DFT results

When TiRhCu (space group I4mm) is calculated with r²SCAN, the V/N is 13.8 Å^3/atom.
We ran SevenNet-0 (machine-learned potential) on Ta4Al2CN (space group P-3m1) and found that its V/N is 14.3 Å^3/atom.
We ran HSE on HfSi2C3 (space group Imm2) and found that its V/N is 11.9 Å^3/atom.
We ran r²SCAN on wurtzite mercury selenide (remark: doubtful: two programs disagree under PBEsol) and found that its V/N is 29.7 Å^3/atom. Measurements on HgSe (F-43m) find a volume of 28.15 Å³/atom (diffraction).